First-principles data

| compound | symmetry | system | theory | remark | result | expt. |
|---|---|---|---|---|---|---|
| WMoS$_{2}$Te$_{2}$ | - | sheet | PBE | - | lattice constant a 3.367 Å; lattice constant b 5.834 Å; mean distance to the nearest neighbour 2.526 Å; height between the outermost atoms 3.389 Å | - |
| Al$_{4}$NPSb$_{2}$ | R3m | - | PBEsol | - | lattice constant a 3.897 Å; lattice constant c 39.52 Å; density 3.799 g/cm³; mean distance to the nearest neighbour 2.307 Å | - |
| Ge$_{2}$SbGaTe$_{5}$ | P3m1 | +2% biaxial strain in the (0001) plane | rev-vdW-DF2 | - | lattice constant a 4.278 Å; lattice constant c 16.37 Å; density 6.239 g/cm³; mean distance to the nearest neighbour 2.949 Å; shortest distance from Sb to its first shell of neighbours 3.018 Å; longest distance from Sb to its first shell of neighbours 3.206 Å | - |
| BaCoOSe | Cmcm | +2.4% biaxial strain in the (001) plane | PBEsol | - | lattice constant a 4.137 Å; lattice constant b 13.11 Å; lattice constant c 6.060 Å; density 5.887 g/cm³; mean distance to the nearest neighbour 2.288 Å; shortest distance from Se to its first shell of neighbours 2.443 Å | - |
| Sr2HfRuO6 | P4/mbm | -2% biaxial strain in the (001) plane | r²SCAN | - | lattice constant a 5.481 Å; lattice constant c 8.251 Å; density 7.379 g/cm³; mean distance to the nearest neighbour 2.106 Å; shortest distance from Ru to its first shell of neighbours 1.941 Å; longest distance from Ru to its first shell of neighbours 2.041 Å | - |
| TiSiC$_{2}$ | P6$_{3}$mc | - | PBEsol | - | lattice constant a 3.222 Å; lattice constant c 10.29 Å; density 3.591 g/cm³; mean distance to the nearest neighbour 1.913 Å | - |
| TaNb$_{2}$N$_{3}$ | P$\bar{3}$m1 | at 2.5 GPa | r²SCAN | - | lattice constant a 3.115 Å; lattice constant c 7.601 Å; density 10.62 g/cm³; mean distance to the nearest neighbour 2.189 Å; shortest distance from Nb to its first shell of neighbours 2.208 Å; longest distance from Nb to its first shell of neighbours 2.222 Å | - |
| perovskite LuCrO$_{3}$ | - | - | PBEsol | not the ground state | lattice constant a 5.494 Å; lattice constant b 7.426 Å; lattice constant c 5.123 Å; density 8.738 g/cm³; mean distance to the nearest neighbour 2.010 Å; shortest distance from Lu to its first shell of neighbours 2.167 Å | a = 5.502, b = 7.481, c = 5.179 Å (orthorhombic perovskite (GdFeO3 type), 295 K, Pnma setting, neutron powder diffraction, on the paper's own axes) |
| Nb3V2N5 | Amm2 | +1% biaxial strain in the (100) plane | PBEsol | - | lattice constant a 2.763 Å; lattice constant b 14.41 Å; lattice constant c 4.989 Å; density 7.533 g/cm³; mean distance to the nearest neighbour 2.142 Å; shortest distance from Nb to its first shell of neighbours 2.184 Å | - |
| TaGeSi | Fdd2 | +1.5% uniaxial strain along [100] | r²SCAN | - | lattice constant a 4.939 Å; lattice constant b 8.673 Å; lattice constant c 8.702 Å; density 10.04 g/cm³; mean distance to the nearest neighbour 2.570 Å; shortest distance from Si to its first shell of neighbours 2.539 Å | - |
| MgCd$_{3}$Zn$_{4}$O$_{8}$ | P3m1 | - | PBEsol | - | lattice constant a 6.719 Å; lattice constant c 5.485 Å; density 5.816 g/cm³; mean distance to the nearest neighbour 2.003 Å | - |
| InGa$_{4}$AlP$_{6}$ | R3 | +1% biaxial strain in the (0001) plane | PBEsol | - | lattice constant a 6.800 Å; lattice constant c 19.14 Å; density 3.942 g/cm³; mean distance to the nearest neighbour 2.380 Å; shortest distance from Ga to its first shell of neighbours 2.354 Å; longest distance from Ga to its first shell of neighbours 2.406 Å | - |
| HoVC4 | Pbam | - | PBE | - | lattice constant a 7.481 Å; lattice constant b 10.05 Å; lattice constant c 3.007 Å | - |
| Sc$_{2}$ZnPb | P4/mmm | - | PBEsol | - | lattice constant a 3.471 Å; lattice constant c 6.837 Å; density 7.306 g/cm³; mean distance to the nearest neighbour 2.950 Å | - |
| LaGaO$_{3}$ | Imma | -1.5% uniaxial strain along [001] | PBE | - | lattice constant a 5.557 Å; lattice constant b 7.920 Å; lattice constant c 5.514 Å; density 7.024 g/cm³; mean distance to the nearest neighbour 2.073 Å; shortest distance from La to its first shell of neighbours 2.367 Å | unstrained LaGaO3 (perovskite, Pnma): density = 7.208 g/cm³ (from unit-cell volume) |
| cubic HfO$_{2}$ | Fm$\bar{3}$m | - | PBEsol | - | lattice constant a 5.020 Å; density 11.05 g/cm³; mean distance to the nearest neighbour 2.174 Å; shortest distance from Hf to another atom 2.174 Å | a = 5.115 Å (diffraction), density = 10.3 g/cm³ (fluorite, high-temperature phase) |
| AgCuCl$_{2}$ | R3m | at 3 GPa | PBE | - | lattice constant a 3.758 Å; lattice constant c 21.01 Å; density 4.696 g/cm³; mean distance to the nearest neighbour 2.324 Å; shortest distance from Ag to its first shell of neighbours 2.478 Å; longest distance from Ag to its first shell of neighbours 2.599 Å | - |
| LaBi$_{3}$O$_{8}$ | Cm | +4.5% biaxial strain in the (100) plane | r²SCAN | - | lattice constant a 15.00 Å; lattice constant b 4.330 Å; lattice constant c 5.862 Å; density 7.799 g/cm³; mean distance to the nearest neighbour 2.136 Å; shortest distance from La to its first shell of neighbours 2.386 Å | - |
| In$_{2}$GaAl$_{2}$Sb$_{5}$ | Imm2 | - | PBE | - | lattice constant a 4.514 Å; lattice constant b 22.61 Å; lattice constant c 6.375 Å; density 4.910 g/cm³; mean distance to the nearest neighbour 2.725 Å | - |
| CrNbO4 | I-4m2 | +1% biaxial strain in the (110) plane | r²SCAN | - | lattice constant a 3.899 Å; lattice constant c 9.560 Å; density 4.775 g/cm³; mean distance to the nearest neighbour 1.983 Å; shortest distance from O to its first shell of neighbours 1.978 Å; longest distance from O to its first shell of neighbours 2.011 Å | - |
| CuIn$_{4}$ | I4/mmm | - | PBE | - | lattice constant a 3.302 Å; lattice constant c 21.65 Å; density 7.356 g/cm³; mean distance to the nearest neighbour 3.045 Å; shortest distance from Cu to its first shell of neighbours 2.874 Å; longest distance from Cu to its first shell of neighbours 2.874 Å | - |
| WC-type NbN | - | - | PBE | - | lattice constant a 2.960 Å; lattice constant c 2.881 Å; density 8.123 g/cm³; mean distance to the nearest neighbour 2.235 Å; shortest distance from N to its first shell of neighbours 2.235 Å; longest distance from N to its first shell of neighbours 2.235 Å | a = 2.95 Å (WC type, Nb-rich limit of homogeneity range); NbN (NaCl type, Fm-3m): density = 8.4 g/cm³ |
| Nb$_{2}$CAs MAX phase | - | +2.4% biaxial strain in the (0001) plane | r²SCAN | - | lattice constant a 3.425 Å; lattice constant c 11.65 Å; density 7.650 g/cm³; mean distance to the nearest neighbour 2.367 Å; shortest distance from As to its first shell of neighbours 2.687 Å; longest distance from As to its first shell of neighbours 2.687 Å | unstrained Nb2CAs (MAX phase, P63/mmc): a = 3.31, c = 11.9 Å; unstrained Nb2CAs (P63/mmc): density = 8.05 g/cm³ |
| LaInSb | I4$_{1}$md | at 2 GPa | PBE | - | lattice constant a 4.299 Å; lattice constant c 19.70 Å; density 6.852 g/cm³; mean distance to the nearest neighbour 3.022 Å; shortest distance from In to its first shell of neighbours 2.883 Å; longest distance from In to its first shell of neighbours 3.003 Å | - |
| GeSn$_{7}$ | P$\bar{4}$3m | - | r²SCAN | - | lattice constant a 6.459 Å; density 5.569 g/cm³; mean distance to the nearest neighbour 2.751 Å; shortest distance from Ge to its first shell of neighbours 2.704 Å; longest distance from Ge to its first shell of neighbours 2.704 Å | - |
| MgZn$_{3}$S$_{4}$ | Pmm2 | - | PBE | - | lattice constant a 3.892 Å; lattice constant b 7.793 Å; lattice constant c 5.508 Å; density 3.466 g/cm³; mean distance to the nearest neighbour 2.371 Å; shortest distance from Zn to its first shell of neighbours 2.355 Å | - |
| Pr$_{3}$Co$_{13}$B$_{2}$ | P6/mmm | - | PBE | - | lattice constant a 5.093 Å; lattice constant c 10.73 Å | a = 5.092 Å (298 K) |
| Zr3TiN4 | R-3m | - | PBEsol | - | lattice constant a 3.165 Å; lattice constant c 30.95 Å; density 7.006 g/cm³; mean distance to the nearest neighbour 2.225 Å; shortest distance from Zr to its first shell of neighbours 2.256 Å; longest distance from Zr to its first shell of neighbours 2.265 Å | - |
| Li$_{2}$NbBiO$_{6}$ | R3 | -1% biaxial strain in the (0001) plane | PBEsol | - | lattice constant a 5.332 Å; lattice constant c 30.50 Å; density 5.463 g/cm³; mean distance to the nearest neighbour 1.943 Å; shortest distance from O to its first shell of neighbours 1.847 Å; longest distance from O to its first shell of neighbours 2.299 Å | - |
| YMo2Co10 | Immm | - | PBE | - | lattice constant a 4.670 Å; lattice constant b 8.416 Å; lattice constant c 8.426 Å | - |
| HfZrNb$_{2}$O$_{8}$ | Pm | +1.5% uniaxial strain along [001] | PBEsol | - | lattice constant a 5.333 Å; lattice constant b 3.261 Å; lattice constant c 7.926 Å; density 7.358 g/cm³; mean distance to the nearest neighbour 2.069 Å; shortest distance from Nb to its first shell of neighbours 2.038 Å | - |
| AgMnOsO$_{4}$ | P4$_{1}$22 | - | PBE+U | - | lattice constant a 6.553 Å; lattice constant c 8.524 Å | - |